compound & space group & system & method & remark & result & expt. \\
\hline
Mg2(SeO3)F2 & Pnma & O vacancy, site 4c at 0.16 0.25 0.1, in the growth that favours it most & r2SCAN with HSE06 band edges & further charges may be stable & formation energy at the VBM for charge state +2 -2.26 eV; formation energy at the VBM for charge state +1 -0.43 eV; formation energy at the VBM for charge state 0 2.17 eV & - \\
α-Al2O3 & R-3c & pair made of substitutional Ti on the Al site and substitutional C on the Al site & HSE06 & C_Al–Ti_Al(-3) has rearranged away from the named sites & total magnetic moment in charge state -3 1 μB & - \\
Gd2Si0.875Ge0.125O5 & P21/c & randomly substituted solid solution & HSE06 & - & theoretical VBM–CBM gap 6.35 eV & - \\
Cu2Sb-type MnAlGe & P4/nmm & dilute B solute on Ge's site & r2SCAN & with a chemical potential of 0.0 eV for the replaced atom & heat of solution ΔH_sol from the pure element 0.97 eV & - \\
anosovite-type N5Ta3 & - & substitutional Sb on the Ta site, Wyckoff site 8f, x = 0, y = 0.13, z = 0.56, chemical potentials fixed by the decomposition phases & r2SCAN with HSE06 band edges & - & midgap formation energy 3.56 eV & - \\
fcc Sr & - & (111) face, terminated by Sr over Sr & r2SCAN & - & vacuum work function 2.75 eV & Sr (Fm-3m): work function 2.59 eV (experimental value quoted from Michaelson's 1977 compilation) \\
bixbyite O3Sc2 & - & migration of the Cu interstitial, doubly positive, unpaired electrons: 1 & r2SCAN & this method missed its lab check & ΔEm for three-dimensional migration 0.68 eV & - \\
orthorhombic Hg2MgS3 & Imm2 & substitutional Al on the Mg site & r2SCAN+rVV10 with HSE06 band edges & - & charge-state transition level (+1/0) under the CBM 0.01 eV & - \\
rhombohedral Te3Y2 & R-3m & interstitial H atom & r2SCAN+rVV10 with HSE06 band edges & - & charge-state transition level (+1/-1) referenced to the VBM 0.73 eV; charge-state transition level (+1/-1) under the CBM 0.78 eV & - \\
Heusler Ag2InY & - & (110) face, terminated by Ag2InY over Ag2InY & r2SCAN & - & outward relaxation of surface Y atoms relative to the slab center 0.05 angstrom; outward relaxation of surface Ag atoms relative to the slab center 0.04 angstrom; outward relaxation of surface In atoms relative to the slab center -0.04 angstrom & - \\
cubic AsRuTa & F-43m & interstitial H atom & r2SCAN with HSE06 band edges & - & charge-state transition level (+1/-1) referenced to the VBM 1.22 eV; charge-state transition level (+1/-1) under the CBM 0.11 eV & - \\
chalcopyrite As2MgSn & I-42d & Sn-on-As antisite defect & r2SCAN+rVV10 with HSE06 band edges & - & unpaired-spin count for q = +1 0.00; unpaired-spin count for q = 0 1; unpaired-spin count for q = -1 0.00 & - \\
SrCa8As6 & R-3 & interstitial Ca, in the growth that favours it most & r2SCAN+rVV10 with HSE06 band edges & further charges may be stable & formation energy at the VBM for charge state +2 -1.30 eV; formation energy at the VBM for charge state +1 0.51 eV; formation energy at the VBM for charge state 0 2.50 eV & - \\
kiddcreekite (Cu6S8SnW) & - & substitutional Sb on the Sn site, defect formation energy minimized over growth conditions & r2SCAN with HSE06 band edges & - & midgap formation energy 0.18 eV & - \\
InV0.5P0.5O4 & Cmcm & randomly substituted solid solution & HSE06 & - & theoretical band gap with SOC 4.63 eV & - \\
Zr5Mo & C2/m & (20-1) surface, ending in Zr over Zr and Zr and, on the other side, ending in Zr over Mo & r2SCAN & - & surface energy averaged over both terminations 1.81 J/m^2; mean tensile surface stress averaged over in-plane directions 1.1 N/m & - \\